First-principles data

Within DFT-PBE, WTaB2 (Pnma) is found to have a calculated band-gap energy of 0.00 eV. Within DFT (r2SCAN), Co2Li11N7 (P1) is found to have a calculated band-gap energy of 0.14 eV. Cs2GeI2Br4 (I4/mmm) was studied in r2SCAN+rVV10, where its formation energy per atom equals -1.18 eV atom⁻¹. KNaSO4 (P-3m1) was studied in DFT (r2SCAN), where its cell volume per atom equals 13.8 Å³ per atom. In the lab, KNaSO4 (P3m1) shows a volume of 13.96 Å³/atom (diffraction). Ni3Li2F12 (P2) was studied in DFT (r2SCAN), where its maximum local magnetic moment equals 1.63 μ_B, its volume magnetization μ0M equals 0.00 T and its energetic preference for ferromagnetism over the lowest-lying alternative ordering equals -9 meV per magnetic atom. Within r2SCAN+U+V (U and V by linear response), LiMnCrF6 (P42nm) (element: Mn) is found to have an Eg (r2SCAN+U+V) of 5.05 eV. Within DFT (r2SCAN), LaMgAlO4 (I4mm) is found to have a ρ of 5.21 g/cm³ and an atomisation energy per atom of 6.12 eV atom⁻¹. Ta2Ho3B10 (P6/mmm) was studied in DFT-PBE (remark: 4f moments left out), where its total magnetic moment per atom equals 0.00 Bohr magnetons per atom. BaHgC2O6 (R-3) was studied in r2SCAN+rVV10, where its ρ equals 5.34 g/cm³, its E_hull (compound itself excluded from the hull) equals 44 meV per atom and its atomisation energy per atom equals 5.28 eV atom⁻¹. ThNF (Pnma) was studied in hybrid DFT (HSE06), where its calculated band-gap energy equals 4.49 eV. Experiment gives ThNF (R-3m) a band gap of 3.0 eV (approximate experimental value). elpasolite ScNaCs2Br6 was studied in DFT (r2SCAN), where its bulk modulus B0 equals 19 GPa. Within hybrid DFT (HSE06), phosphorus oxynitride (C2/m) is found to have a calculated band-gap energy of 6.80 eV. AgNa2F6 (P21/c) was studied in r2SCAN+rVV10, where its ρ equals 3.62 g/cm³, its E_hull (compound itself excluded from the hull) equals 3 meV per atom and its atomisation energy per atom equals 3.14 eV atom⁻¹. ZnLu2SrO5 (I4/mcm) was studied in hybrid DFT (HSE06), where its calculated band-gap energy equals 5.02 eV. CoMnP (P-62m) was studied in DFT (r2SCAN), where its ρ equals 7.09 g/cm³, its atomisation energy per atom equals 4.39 eV atom⁻¹ and its electronic density of states at the Fermi level N(EF) equals 0.36 per eV per atom. ReW3C3 (P3m1) (ion: Cu, by: interstitial) was studied in the learned potential PET-MAD (on structures that it relaxed and DFT didn't), where its Cu interstitial migration energy Em (machine learning interatomic potential) equals 0.95 eV. antifluorite lithium polonide was studied in DD-r2SCANH with spin-orbit coupling, where its calculated band-gap energy equals 2.59 eV. Hf3Ir2PdAl3 (P-62m) was studied in DFT (r2SCAN), where its formation energy per atom equals -0.95 eV atom⁻¹. Cr2SeS2 (P1) was studied in DFT (r2SCAN), where its formation energy per atom equals -0.97 eV atom⁻¹. Within r2SCAN+U, CrKCl3 (P212121) is found to have a maximum local magnetic moment of 3.45 μ_B, a volume magnetization μ0M of 0.38 T and an energetic preference for ferromagnetism over the lowest-lying alternative ordering of 1 meV per magnetic atom. niobium tin carbide MAX phase (P63/mmc) was studied in r2SCAN+rVV10, where its total magnetic moment per atom equals 0.00 Bohr magnetons per atom. Within DFT (r2SCAN), BaZnC4N4 (P2/c) is found to have a cell volume per atom of 20.0 Å³ per atom. manganese oxyhydroxide (P1) was studied in r2SCAN+U, where its ρ equals 4.25 g/cm³. In the lab, MnO(OH) (manganite (γ), P21/c) shows a density of 4.3 g/cm³. AlCaCsF6 (F-43m) was studied in hybrid DFT (HSE06), where its calculated smallest direct gap equals 9.51 eV. Li12Si2B3 (P6/mmm) was studied in DFT-PBE, where its total magnetic moment per atom equals 0.00 Bohr magnetons per atom. Within r2SCAN+U, WVO4 (I41md) is found to have a ρ of 7.57 g/cm³ and an electronic density of states at the Fermi level N(EF) of 0.069 per eV per atom. Within DFT-PBE, NiScB2 (Pnma) is found to have a formation energy per atom of -0.63 eV atom⁻¹. thorium dioxide (P4/nmm) was studied in DFT-PBE, where its ρ equals 10.36 g/cm³, its E_hull (compound itself excluded from the hull) equals 231 meV per atom and its atomisation energy per atom equals 7.83 eV atom⁻¹. In the lab, ThO2 (Fm-3m) shows a cohesive energy of 8.022 eV per atom (heats of formation). In the lab, ThO2 (face-centred cubic, Fm-3m) shows a density of 10.05 g/cm³ (calculated from lattice constant). Within HSE06+D3, Cu3BI6 (P1) is found to have a total magnetic moment per atom of 0.00 Bohr magnetons per atom. Within DFT (r2SCAN), FLiBe (Fd-3m) is found to have a total magnetic moment per atom of 0.00 Bohr magnetons per atom. Ga2FeZr6 (P-62m) was studied in DFT-PBE, where its cell volume per atom equals 19.9 Å³ per atom. SrSn2P2 (P-3m1) was studied in DFT (r2SCAN), where its cell volume per atom equals 28.0 Å³ per atom.